Calculated properties

PBEsol+D3(BJ)-ATM gives SrGeH$_{6}$ (Fm$\bar{3}$m) a bulk modulus B$_{0}$ of 29 GPa.
HSE predicts that RhCoZrMg (P$\bar{4}$2m) has a calculated band gap E$_{g}$ of 0.0 eV.
r²SCAN gives FeNi4Cu2 (C2/m) a density of electronic states g(E) within roughly 0.2 eV on either side of the Fermi level of 0.817 states/eV per atom, a spin polarization near the Fermi level of -62.32 %, a G$_{Hill}$ of 76.90 GPa, a modulus of elasticity (Hill average) of 203.8 GPa, a maximum atom-resolved spin moment of 3.075 μ_B and a Poisson's ratio (Voigt–Reuss–Hill average) of 0.325.
MACE-MPA-0 (machine-learned potential) predicts that Hf4N2AsS (P-6m2) has a ΔE$_{f}$ of -1.4 eV atom⁻¹.
MACE-MPA-0 (machine-learned potential) predicts that GaAlPt$_{2}$Rh (Cmmm) (+2.4% biaxial strain in the (100) plane, other dimensions held) has an energy difference ΔE with respect to the unstrained lattice of 18.72 meV/atom and a mean in-plane stress (negative in compression) of 7.848 GPa.
RPA@r²SCAN predicts that TaPb$_{2}$O$_{4}$ (I4/mmm) has a ΔE$_{f}$ of -1.9 eV atom⁻¹.
GGA-PBEsol gives Fe5Pt6Pd (Cmmm) (spins ferromagnetic) a magnetic moment of 1.4 μ_B/atom.
OFR2 gives NiBa$_{2}$I (P2$_{1}$/m) a calculated band gap E$_{g}$ of 0.0 eV.
r²SCAN+rVV10 predicts that MnGeO$_{4}$ (C2/m) has a ⟨d$_{NN}$⟩ (O site, 3-fold coordination) of 1.904 Å.
DFT-LDA predicts that C6H8N2O2 (P21/c) (at 8 GPa) has an average volume per atom of 6 Å³/atom. Experiment gives C6H8N2O2 (P21/c) at ambient pressure a volume of 9.31 Å³/atom (293 K, diffraction).
HSE06+D3 gives CdClI (P2$_{1}$/m) (+1.2% uniaxial strain along [001]) an average volume per atom of 33 Å³/atom.
GGA-PBEsol gives Pd$_{9}$MoTa$_{2}$ (P4/mmm) (+2.4% biaxial strain in the (001) plane) a density of electronic states g(E) within roughly 0.4 eV on either side of the Fermi level of 0.896 states/eV per atom, a spin polarization near the Fermi level of 28.42 %, a maximum atom-resolved spin moment of 2.233 μ_B, an energy difference ΔE with respect to the unstrained lattice of 13.14 meV/atom and a mean in-plane stress (negative in compression) of 5.596 GPa.